γ-P3N5, +2.4% biaxial strain in the (001) plane by GGA-PBEsol => volume per atom 9.7 Å3/atom; vs measured: unstrained P3N5 (Imm2): volume 9.25 Å³/atom (diffraction)
thortveitite (Sc2Si2O7) [C2/m], +3% biaxial strain in the (001) plane, other dimensions held by GGA-PBEsol => calculated minimum direct energy gap 4.201 eV
hcp Cu by PW91 => density of electronic states g(E) within roughly 0.2 eV on either side of the Fermi level 0.334 states/eV per atom, average electron speed at the Fermi level 9.564 10⁵ m/s
CsCl-type MnPd by GGA-PBEsol (remark: not the ground state) => net spin moment 2.18 μ_B/atom
FeCo6Ni5 [P3m1] by GGA-PBE => density of electronic states g(E) within roughly 0.4 eV on either side of the Fermi level 1.052 states/eV per atom, spin polarisation in the vicinity of the Fermi level -60.34 %, highest spin magnetic moment among all atomic sites 2.497 μB
Hf3TaS3Se5, two-dimensional structure by DFT-LDA => density of electronic states g(E) within roughly 0.2 eV on either side of the Fermi level 0.287 states/eV per atom
rhombohedral CdPbSSe [R3m], +0.8% biaxial strain in the (0001) plane by GGA-PBEsol => strain perpendicular to the (0001) plane -0.893 %
TiAl3-type VPd3, +1.2% biaxial strain in the (001) plane by PET-OMat-S (machine-learned potential) => E_strain 2.765 meV per atom, mean in-plane stress σ∥ (positive = tensile) 2.418 GPa
tetragonal Mn2FeCo [P4/mmm], +1% uniaxial strain along [001] by GGA-PBEsol => net spin moment 1.74 μ_B/atom
orthorhombic ordered Ta0.25Nb0.75N [Pmm2], +3% uniaxial strain along [010] by SCAN (remark: doubtful) => average electron effective mass 0.28 m_0
tetragonal Co2HfSi2 [I4/mmm], at 16 GPa by r²SCAN => calculated electronic band gap 0.00 eV
hexagonal Na2MgSn [P63/mmc], +2% uniaxial strain along [0001] by GGA-PBEsol => lattice parameter a 5.013 Å, c 10.16 Å, density 2.840 g/cm³, avg. NN distance rNN 3.107 Å, shortest Mg–X distance (X in the first shell) 2.894 Å, d_max from Mg to its first coordination shell 2.894 Å; vs measured: unstrained Na2MgSn (P63/mmc): a = 5.049, c = 10.095 Å (single crystal, single-crystal X-ray diffraction)
zincblende CdSe, +2% biaxial strain in the (001) plane, other dimensions held by PBEsol0 => calculated electronic band gap 1.71 eV; vs measured: unstrained CdSe (sphalerite, F-43m): band gap 1.7 eV (300 K, direct)
trigonal GeBi4Te7 [P-3m1] by HSE06@PBE => calculated electronic band gap 0.68 eV; vs measured: band gap 0.17 eV (layered, alternating Bi2Te3 quintuple and GeBi2Te4 septuple layers, PbBi4Te7 type, single crystal, 23 K, ARPES)
orthorhombic Pd2MnPt3Ni2 [Cmmm] by GGA-PBEsol => volume per atom 13.6 Å3/atom
tetragonal CaPbNb2O6 [P4/mmm] by MACE-MPA-0 (machine-learned potential) => isotropic shear modulus μ (Hill approximation) 50.70 GPa, E_VRH 138.4 GPa, elastic stiffness c11 306.6 GPa, elastic stiffness c12 115.3 GPa, elastic stiffness c13 101.9 GPa, elastic stiffness c33 293.4 GPa
CdZnSe2 [R3m] by DFT-LDA => volume per atom 24.6 Å3/atom
tetragonal Li2TaNbO6 [P4/m], at 8 GPa by MACE-MPA-0 (machine-learned potential) => volume per atom 11.1 Å3/atom
Ba3SiS [P3m1], at 2 GPa by GGA-PBEsol => calculated minimum direct energy gap 0.428 eV
zincblende Sn0.5Ge0.5, +1.5% biaxial strain in the (001) plane by PET-OMAD-S (machine-learned potential) (remark: without LO-TO splitting) => highest Γ-point phonon frequency 223 cm^-1
WMo3Te8 [Pmm2], -1.6% biaxial strain in the (010) plane by rev-vdW-DF2 => reciprocal of the direction-averaged inverse hole effective mass 0.669 m_0, mean in-plane stress σ∥ (positive = tensile) -2.571 GPa
tetragonal Pb2HfZrO6 [P4/mmm], on the lattice of Pb2HfTiO6 by DFT-LDA (remark: doubtful) => reciprocal of the direction-averaged inverse hole effective mass 0.429 m_0
SnPbSe2 [R-3m] by GGA-PBEsol => E_f -0.49 eV per atom
monoclinic InGaAl2P4 [Cm] by SCAN => volume per atom 21.6 Å3/atom